{"formula": "Ba₂PaP₃ (barium protactinium phosphide)", "sg": "C2/m", "xc": "HSE06", "calculated least direct gap [eV]": 1.30}
{"formula": "chalcopyrite CuBS₂", "xc": "HSE06", "calculated least direct gap [eV]": 2.74, "lab value": "optical gap = 3.61 eV (at an unstated temperature, by diffuse reflectance, on a powder)"}